First-principles data

BaSrCeZrO6 in P-1 by DFT (r2SCAN) → lattice thermal conductivity along a at 300 K by the Boltzmann equation in r2SCAN 1.71 W/(m K), lattice thermal conductivity along b at 300 K by the Boltzmann equation in r2SCAN 1.63 W/(m K), lattice thermal conductivity along c at 300 K by the Boltzmann equation in r2SCAN 1.49 W/(m K), free path beyond which half of the heat is carried at 300 K by the Boltzmann equation in r2SCAN 10.5 nm, mean lattice thermal conductivity with one isotope of each element at 300 K by the Boltzmann equation in r2SCAN 1.61 W/(m K), share of the heat-carrying phonons' scattering that is by four-phonon collisions at 300 K by the Boltzmann equation in r2SCAN 23.0 %
Sr4Hf3TiO12 in P-1, no. 2 by DFT (r2SCAN) → lattice thermal conductivity along a at 300 K by the Boltzmann equation in r2SCAN 2.53 W/(m K), lattice thermal conductivity along b at 300 K by the Boltzmann equation in r2SCAN 2.63 W/(m K), lattice thermal conductivity along c at 300 K by the Boltzmann equation in r2SCAN 2.56 W/(m K), free path beyond which half of the heat is carried at 300 K by the Boltzmann equation in r2SCAN 5.0 nm, mean lattice thermal conductivity with one isotope of each element at 300 K by the Boltzmann equation in r2SCAN 2.57 W/(m K), share of the heat-carrying phonons' scattering that is by four-phonon collisions at 300 K by the Boltzmann equation in r2SCAN 16.0 %
Zn3Ga2Se6 in R3, no. 146 by DFT (r2SCAN) → lattice thermal conductivity along a at 300 K by the Boltzmann equation in r2SCAN 5.74 W/(m K), lattice thermal conductivity along b at 300 K by the Boltzmann equation in r2SCAN 5.74 W/(m K), lattice thermal conductivity along c at 300 K by the Boltzmann equation in r2SCAN 6.78 W/(m K), free path beyond which half of the heat is carried at 300 K by the Boltzmann equation in r2SCAN 128.6 nm, mean lattice thermal conductivity with one isotope of each element at 300 K by the Boltzmann equation in r2SCAN 6.19 W/(m K), share of the heat-carrying phonons' scattering that is by four-phonon collisions at 300 K by the Boltzmann equation in r2SCAN 7.7 %
rutile GeO2 by DFT (r2SCAN) → lattice thermal conductivity along a at 300 K by the Boltzmann equation in r2SCAN 39.02 W/(m K), lattice thermal conductivity along b at 300 K by the Boltzmann equation in r2SCAN 39.02 W/(m K), lattice thermal conductivity along c at 300 K by the Boltzmann equation in r2SCAN 62.30 W/(m K), free path beyond which half of the heat is carried at 300 K by the Boltzmann equation in r2SCAN 62.0 nm, mean lattice thermal conductivity with one isotope of each element at 300 K by the Boltzmann equation in r2SCAN 49.36 W/(m K), share of the heat-carrying phonons' scattering that is by four-phonon collisions at 300 K by the Boltzmann equation in r2SCAN 2.0 % [experiment: GeO2 (P42/mnm): thermal conductivity 52.9 W/(m K) (film, 1100 nm, along c, 300 K, time-domain thermoreflectance)]
MgAl2O4 spinel by DFT (r2SCAN) → lattice thermal conductivity along a at 300 K by the Boltzmann equation in r2SCAN 35.72 W/(m K), lattice thermal conductivity along b at 300 K by the Boltzmann equation in r2SCAN 35.72 W/(m K), lattice thermal conductivity along c at 300 K by the Boltzmann equation in r2SCAN 35.72 W/(m K), free path beyond which half of the heat is carried at 300 K by the Boltzmann equation in r2SCAN 87.5 nm, mean lattice thermal conductivity with one isotope of each element at 300 K by the Boltzmann equation in r2SCAN 36.29 W/(m K), share of the heat-carrying phonons' scattering that is by four-phonon collisions at 300 K by the Boltzmann equation in r2SCAN 2.6 % [experiment: thermal conductivity 15 W/(m K) (ceramic), thermal conductivity 0.15 W/(cm K) (spinel, single crystal, 298 K)]
wolframite-type MnWO4 by DFT (r2SCAN) (remark: without scattering by spins) → lattice thermal conductivity along a at 300 K by the Boltzmann equation in r2SCAN 5.15 W/(m K), lattice thermal conductivity along b at 300 K by the Boltzmann equation in r2SCAN 3.67 W/(m K), lattice thermal conductivity along c at 300 K by the Boltzmann equation in r2SCAN 7.82 W/(m K), mean lattice thermal conductivity with one isotope of each element at 300 K by the Boltzmann equation in r2SCAN 5.57 W/(m K), lattice thermal conductivity in its best direction at 300 K by the Boltzmann equation in r2SCAN 7.87 W/(m K)
Sr4PdO6 in R-3c by DFT (r2SCAN) → lattice thermal conductivity along a at 300 K by the Boltzmann equation in r2SCAN 3.45 W/(m K), lattice thermal conductivity along b at 300 K by the Boltzmann equation in r2SCAN 3.45 W/(m K), lattice thermal conductivity along c at 300 K by the Boltzmann equation in r2SCAN 4.45 W/(m K), free path beyond which half of the heat is carried at 300 K by the Boltzmann equation in r2SCAN 20.6 nm, mean lattice thermal conductivity with one isotope of each element at 300 K by the Boltzmann equation in r2SCAN 3.80 W/(m K), share of the heat-carrying phonons' scattering that is by four-phonon collisions at 300 K by the Boltzmann equation in r2SCAN 5.3 %
YVO4 in I41/amd, no. 141 by DFT (r2SCAN) → lattice thermal conductivity along a at 300 K by the Boltzmann equation in r2SCAN 8.09 W/(m K), lattice thermal conductivity along b at 300 K by the Boltzmann equation in r2SCAN 8.09 W/(m K), lattice thermal conductivity along c at 300 K by the Boltzmann equation in r2SCAN 11.51 W/(m K), free path beyond which half of the heat is carried at 300 K by the Boltzmann equation in r2SCAN 23.9 nm, mean lattice thermal conductivity with one isotope of each element at 300 K by the Boltzmann equation in r2SCAN 9.24 W/(m K), share of the heat-carrying phonons' scattering that is by four-phonon collisions at 300 K by the Boltzmann equation in r2SCAN 8.1 % [experiment: thermal conductivity 8.9 W/(m K) (in the basal plane, 295 K, quasi-one-dimensional flash method), thermal conductivity 9.5 W/(m K) (single crystal, along c, undoped, approximate literature average)]
wurtzite-stannite Cu2HgSiS4 by DFT (r2SCAN) → lattice thermal conductivity along a at 300 K by the Boltzmann equation in r2SCAN 1.70 W/(m K), lattice thermal conductivity along b at 300 K by the Boltzmann equation in r2SCAN 1.18 W/(m K), lattice thermal conductivity along c at 300 K by the Boltzmann equation in r2SCAN 1.55 W/(m K), free path beyond which half of the heat is carried at 300 K by the Boltzmann equation in r2SCAN 90.7 nm, mean lattice thermal conductivity with one isotope of each element at 300 K by the Boltzmann equation in r2SCAN 1.48 W/(m K), share of the heat-carrying phonons' scattering that is by four-phonon collisions at 300 K by the Boltzmann equation in r2SCAN 22.3 %
La6MoO12 in R-3, no. 148 by DFT (r2SCAN) → lattice thermal conductivity along a at 300 K by the Boltzmann equation in r2SCAN 2.81 W/(m K), lattice thermal conductivity along b at 300 K by the Boltzmann equation in r2SCAN 2.81 W/(m K), lattice thermal conductivity along c at 300 K by the Boltzmann equation in r2SCAN 3.69 W/(m K), free path beyond which half of the heat is carried at 300 K by the Boltzmann equation in r2SCAN 42.4 nm, mean lattice thermal conductivity with one isotope of each element at 300 K by the Boltzmann equation in r2SCAN 3.11 W/(m K), share of the heat-carrying phonons' scattering that is by four-phonon collisions at 300 K by the Boltzmann equation in r2SCAN 5.5 %
calcite-type GaBO3 in R-3c by DFT (r2SCAN) → lattice thermal conductivity along a at 300 K by the Boltzmann equation in r2SCAN 16.93 W/(m K), lattice thermal conductivity along b at 300 K by the Boltzmann equation in r2SCAN 16.93 W/(m K), lattice thermal conductivity along c at 300 K by the Boltzmann equation in r2SCAN 17.53 W/(m K), free path beyond which half of the heat is carried at 300 K by the Boltzmann equation in r2SCAN 38.9 nm, mean lattice thermal conductivity with one isotope of each element at 300 K by the Boltzmann equation in r2SCAN 17.47 W/(m K), share of the heat-carrying phonons' scattering that is by four-phonon collisions at 300 K by the Boltzmann equation in r2SCAN 3.0 %
SrPd3O6 in Cmmm, no. 65 by DFT (r2SCAN) (remark: without scattering by electrons) → lattice thermal conductivity along a at 300 K by the Boltzmann equation in r2SCAN 35.70 W/(m K), lattice thermal conductivity along b at 300 K by the Boltzmann equation in r2SCAN 33.51 W/(m K), lattice thermal conductivity along c at 300 K by the Boltzmann equation in r2SCAN 36.92 W/(m K), mean lattice thermal conductivity with one isotope of each element at 300 K by the Boltzmann equation in r2SCAN 36.74 W/(m K), lattice thermal conductivity in its best direction at 300 K by the Boltzmann equation in r2SCAN 36.92 W/(m K)
Pb2Bi2O2S3 in C2/m by r²SCAN+rVV10 → lattice thermal conductivity along a at 300 K by the Boltzmann equation in r2SCAN 0.87 W/(m K), lattice thermal conductivity along b at 300 K by the Boltzmann equation in r2SCAN 2.88 W/(m K), lattice thermal conductivity along c at 300 K by the Boltzmann equation in r2SCAN 1.15 W/(m K), free path beyond which half of the heat is carried at 300 K by the Boltzmann equation in r2SCAN 14.4 nm, mean lattice thermal conductivity with one isotope of each element at 300 K by the Boltzmann equation in r2SCAN 1.69 W/(m K), share of the heat-carrying phonons' scattering that is by four-phonon collisions at 300 K by the Boltzmann equation in r2SCAN 9.6 %
Cd4Te3Se in Pmm2 by r²SCAN+rVV10 → lattice thermal conductivity along a at 300 K by the Boltzmann equation in r2SCAN 3.91 W/(m K), lattice thermal conductivity along b at 300 K by the Boltzmann equation in r2SCAN 3.47 W/(m K), lattice thermal conductivity along c at 300 K by the Boltzmann equation in r2SCAN 3.60 W/(m K), free path beyond which half of the heat is carried at 300 K by the Boltzmann equation in r2SCAN 126.5 nm, mean lattice thermal conductivity with one isotope of each element at 300 K by the Boltzmann equation in r2SCAN 3.69 W/(m K), share of the heat-carrying phonons' scattering that is by four-phonon collisions at 300 K by the Boltzmann equation in r2SCAN 30.0 %
K2Mg3SiP4 in C222, no. 21 by DFT (r2SCAN) → lattice thermal conductivity along a at 300 K by the Boltzmann equation in r2SCAN 2.50 W/(m K), lattice thermal conductivity along b at 300 K by the Boltzmann equation in r2SCAN 0.81 W/(m K), lattice thermal conductivity along c at 300 K by the Boltzmann equation in r2SCAN 2.50 W/(m K), free path beyond which half of the heat is carried at 300 K by the Boltzmann equation in r2SCAN 5.4 nm, mean lattice thermal conductivity with one isotope of each element at 300 K by the Boltzmann equation in r2SCAN 1.97 W/(m K), share of the heat-carrying phonons' scattering that is by four-phonon collisions at 300 K by the Boltzmann equation in r2SCAN 16.8 %
Sc2SeS2 in Immm by DFT (r2SCAN) → lattice thermal conductivity along a at 300 K by the Boltzmann equation in r2SCAN 12.58 W/(m K), lattice thermal conductivity along b at 300 K by the Boltzmann equation in r2SCAN 9.76 W/(m K), lattice thermal conductivity along c at 300 K by the Boltzmann equation in r2SCAN 7.47 W/(m K), free path beyond which half of the heat is carried at 300 K by the Boltzmann equation in r2SCAN 36.5 nm, mean lattice thermal conductivity with one isotope of each element at 300 K by the Boltzmann equation in r2SCAN 10.09 W/(m K), share of the heat-carrying phonons' scattering that is by four-phonon collisions at 300 K by the Boltzmann equation in r2SCAN 13.7 %
CsV3O8 in P21/m, no. 11 by r²SCAN+rVV10 → lattice thermal conductivity along a at 300 K by the Boltzmann equation in r2SCAN 2.62 W/(m K), lattice thermal conductivity along b at 300 K by the Boltzmann equation in r2SCAN 2.28 W/(m K), lattice thermal conductivity along c at 300 K by the Boltzmann equation in r2SCAN 1.11 W/(m K), free path beyond which half of the heat is carried at 300 K by the Boltzmann equation in r2SCAN 10.8 nm, mean lattice thermal conductivity with one isotope of each element at 300 K by the Boltzmann equation in r2SCAN 2.01 W/(m K), share of the heat-carrying phonons' scattering that is by four-phonon collisions at 300 K by the Boltzmann equation in r2SCAN 8.1 %
Ga8BiAs7 in F-43m, no. 216 by DFT (r2SCAN) → lattice thermal conductivity along a at 300 K by the Boltzmann equation in r2SCAN 18.41 W/(m K), lattice thermal conductivity along b at 300 K by the Boltzmann equation in r2SCAN 18.41 W/(m K), lattice thermal conductivity along c at 300 K by the Boltzmann equation in r2SCAN 18.41 W/(m K), free path beyond which half of the heat is carried at 300 K by the Boltzmann equation in r2SCAN 112.7 nm, mean lattice thermal conductivity with one isotope of each element at 300 K by the Boltzmann equation in r2SCAN 18.65 W/(m K), share of the heat-carrying phonons' scattering that is by four-phonon collisions at 300 K by the Boltzmann equation in r2SCAN 9.0 %
Cd3MnTe4 in Pmm2 by DFT (r2SCAN) (remark: without scattering by spins) → lattice thermal conductivity along a at 300 K by the Boltzmann equation in r2SCAN 5.02 W/(m K), lattice thermal conductivity along b at 300 K by the Boltzmann equation in r2SCAN 4.54 W/(m K), lattice thermal conductivity along c at 300 K by the Boltzmann equation in r2SCAN 4.63 W/(m K), mean lattice thermal conductivity with one isotope of each element at 300 K by the Boltzmann equation in r2SCAN 4.78 W/(m K), lattice thermal conductivity in its best direction at 300 K by the Boltzmann equation in r2SCAN 5.02 W/(m K)
Zn3BeTe4 in P-43m, no. 215 by DFT (r2SCAN) → lattice thermal conductivity along a at 300 K by the Boltzmann equation in r2SCAN 15.30 W/(m K), lattice thermal conductivity along b at 300 K by the Boltzmann equation in r2SCAN 15.30 W/(m K), lattice thermal conductivity along c at 300 K by the Boltzmann equation in r2SCAN 15.30 W/(m K), free path beyond which half of the heat is carried at 300 K by the Boltzmann equation in r2SCAN 198.0 nm, mean lattice thermal conductivity with one isotope of each element at 300 K by the Boltzmann equation in r2SCAN 16.15 W/(m K), share of the heat-carrying phonons' scattering that is by four-phonon collisions at 300 K by the Boltzmann equation in r2SCAN 15.0 %
Ba5In4Te4S7 in Imm2, no. 44 by DFT (r2SCAN) → lattice thermal conductivity along a at 300 K by the Boltzmann equation in r2SCAN 1.94 W/(m K), lattice thermal conductivity along b at 300 K by the Boltzmann equation in r2SCAN 0.65 W/(m K), lattice thermal conductivity along c at 300 K by the Boltzmann equation in r2SCAN 0.88 W/(m K), free path beyond which half of the heat is carried at 300 K by the Boltzmann equation in r2SCAN 15.0 nm, mean lattice thermal conductivity with one isotope of each element at 300 K by the Boltzmann equation in r2SCAN 1.17 W/(m K), share of the heat-carrying phonons' scattering that is by four-phonon collisions at 300 K by the Boltzmann equation in r2SCAN 13.0 %
Ga2GeTe in I-42d by DFT (r2SCAN) → lattice thermal conductivity along a at 300 K by the Boltzmann equation in r2SCAN 10.12 W/(m K), lattice thermal conductivity along b at 300 K by the Boltzmann equation in r2SCAN 10.12 W/(m K), lattice thermal conductivity along c at 300 K by the Boltzmann equation in r2SCAN 9.20 W/(m K), free path beyond which half of the heat is carried at 300 K by the Boltzmann equation in r2SCAN 91.9 nm, mean lattice thermal conductivity with one isotope of each element at 300 K by the Boltzmann equation in r2SCAN 10.10 W/(m K), share of the heat-carrying phonons' scattering that is by four-phonon collisions at 300 K by the Boltzmann equation in r2SCAN 10.0 %
CaZn7O8 in P3m1, no. 156 by DFT (r2SCAN) → lattice thermal conductivity along a at 300 K by the Boltzmann equation in r2SCAN 12.64 W/(m K), lattice thermal conductivity along b at 300 K by the Boltzmann equation in r2SCAN 12.64 W/(m K), lattice thermal conductivity along c at 300 K by the Boltzmann equation in r2SCAN 13.66 W/(m K), free path beyond which half of the heat is carried at 300 K by the Boltzmann equation in r2SCAN 41.5 nm, mean lattice thermal conductivity with one isotope of each element at 300 K by the Boltzmann equation in r2SCAN 13.64 W/(m K), share of the heat-carrying phonons' scattering that is by four-phonon collisions at 300 K by the Boltzmann equation in r2SCAN 8.8 %
defect chalcopyrite CdGa2S4 by DFT (r2SCAN) → lattice thermal conductivity along a at 300 K by the Boltzmann equation in r2SCAN 7.27 W/(m K), lattice thermal conductivity along b at 300 K by the Boltzmann equation in r2SCAN 7.27 W/(m K), lattice thermal conductivity along c at 300 K by the Boltzmann equation in r2SCAN 7.21 W/(m K), free path beyond which half of the heat is carried at 300 K by the Boltzmann equation in r2SCAN 125.5 nm, mean lattice thermal conductivity with one isotope of each element at 300 K by the Boltzmann equation in r2SCAN 7.43 W/(m K), share of the heat-carrying phonons' scattering that is by four-phonon collisions at 300 K by the Boltzmann equation in r2SCAN 10.9 %